When CrSn2F11 (chromium tin fluoride) (space group Iba2) is calculated with r2SCAN+U, the volume is 12 Å³ per atom.

We ran r²SCAN on Sr2PdGe2 (strontium palladium germanide) (space group C2/m) and found that its volume is 26 Å³ per atom.

We ran r²SCAN on NiPt2Cu2 intermetallic (space group C2/m) and found that its volume is 13 Å³ per atom.

When Sc3HfPt2 intermetallic (space group Pmc21) is calculated with r²SCAN, the volume is 20 Å³ per atom.

Experiment gives ScAuGe (P63mc) a volume of 18.34 Å³/atom (diffraction). We ran r²SCAN on ScAuGe (scandium gold germanide) (space group F-43m) and found that its volume is 20 Å³ per atom.

We ran r²SCAN on Ba2Zn6GaAl (space group C2/m) and found that its volume is 23 Å³ per atom.

Experimentally, Ba5Yb8Zn4O21 (I4/m) has a volume of 13.84 Å³/atom (diffraction). When Ba5Yb8Zn4O21 (barium ytterbium zinc oxide) (space group I4/m) is calculated with r²SCAN, the volume is 14 Å³ per atom.

We ran r²SCAN on BeAlH5 (space group P21) and found that its volume is 9 Å³ per atom.

We ran r²SCAN on Cu2AsTeSe2 (space group Cmc21) and found that its volume is 24 Å³ per atom.

When RhPdCuGa intermetallic (space group F-43m) is calculated with r²SCAN, the volume is 13 Å³ per atom.

When LiMgIn2Br5 (lithium magnesium indium bromide) (space group Cmc21) is calculated with r2SCAN+rVV10, the volume is 29 Å³ per atom.

When Y2Rh6B (yttrium rhodium boride) (space group Fm-3m) is calculated with r²SCAN, the volume is 15 Å³ per atom.

We ran r²SCAN on Sr2RhPdH6 (space group I4/mmm) and found that its volume is 11 Å³ per atom.

When Sr3ScSn12 intermetallic (space group P4/mmm) is calculated with r²SCAN, the volume is 27 Å³ per atom.

We ran r²SCAN on Rh5AuGa4 intermetallic (space group P4/mmm) and found that its volume is 14 Å³ per atom.

We ran r2SCAN+rVV10 on C12H9N5PtS2 (space group P-1) and found that its volume is 11 Å³ per atom.

When TlIBr3 (space group P-1) is calculated with r2SCAN+rVV10, the volume is 34 Å³ per atom.

When RbMnRuCl6 (rubidium manganese ruthenium chloride) (space group P312) is calculated with r2SCAN+U+rVV10, the volume is 28 Å³ per atom.

When Fe(CO3)2 (space group P-3) is calculated with r2SCAN+U+rVV10, the volume is 10 Å³ per atom.

When V5GaSn2 intermetallic (space group I4/mcm) is calculated with r²SCAN, the volume is 16 Å³ per atom.

When CsK2AlF6 (cesium potassium aluminum fluoride) (space group P21/c) is calculated with r²SCAN, the volume is 17 Å³ per atom.

We ran r²SCAN on Y2CoZnC (space group P4/mmm) and found that its volume is 18 Å³ per atom.

When BaYPuO6 (space group P-31c) is calculated with r²SCAN, the volume is 18 Å³ per atom.

We ran r²SCAN on ScNiAs2 (space group I4/mmm) and found that its volume is 16 Å³ per atom.